{"formula": "Ta8Al", "sg": "I4/mmm", "xc": "PET-OMAD-S (machine-learned potential)", "elastic constant C44 [GPa]": 66.02, "Poisson's ratio (Hill average)": 0.401}
{"formula": "InGa3Te3S", "sg": "P3m1", "case": "+2% biaxial strain in the (0001) plane", "xc": "PET-OMAD-S+D3(BJ) (machine-learned potential)", "lowest optical phonon at the zone centre (negative if imaginary) [cm⁻¹]": 23.58}
{"formula": "Ti2AsS2", "sg": "C2/m", "xc": "rVV10", "volume [Å³ per atom]": 19.2}
{"formula": "Nb2Ni", "sg": "I4/mcm", "xc": "r2SCAN", "density of states within about 0.2 eV of the Fermi level [states/eV per atom]": 1.101}
{"formula": "defect chalcopyrite MnGa2Se4", "case": "-1.2% (001) biaxial strain", "xc": "PET-OMat-S (machine-learned potential)", "remark": "without LO-TO splitting", "highest zone-center phonon [cm⁻¹]": 233, "experiment": "unstrained MnGa2Se4 (I-4): highest zone-centre phonon = 255.3 cm⁻¹ (single crystal, 295 K, polarised Raman)"}
{"formula": "PtSe2", "sg": "C2/m", "xc": "r²SCAN+D3(BJ)", "highest zone-centre vibration of the computed cell [cm⁻¹]": 235.6}
{"formula": "B3NP2", "sg": "Imm2", "case": "+1.2% axial strain in the [001] direction", "xc": "LDA", "calculated smallest direct gap [eV]": 1.082}
{"formula": "Ba2ScHfO6", "sg": "Fm-3m", "xc": "r2SCAN", "Poisson's ratio (Hill average)": 0.261, "longitudinal speed of sound in a polycrystal [km/s]": 6.182, "transverse speed of sound in a polycrystal [km/s]": 3.518, "elastic Debye temperature [K]": 476.5}
{"formula": "CaPdRhGe2", "sg": "I-4m2", "xc": "HSE06", "bulk modulus [GPa]": 104}
{"formula": "In2PdNi", "sg": "P4/mmm", "xc": "r2SCAN", "density of states within about 0.2 eV of the Fermi level [states/eV per atom]": 0.395, "mean Fermi velocity [10⁵ m/s]": 8.367}
{"formula": "Ca2Al3GaTe8", "sg": "Pm", "xc": "mBJ", "calculated band gap [eV]": 1.57}
{"formula": "Y10BC", "sg": "C2/m", "xc": "LDA", "density of states within about 0.4 eV of the Fermi level [states/eV per atom]": 1.328}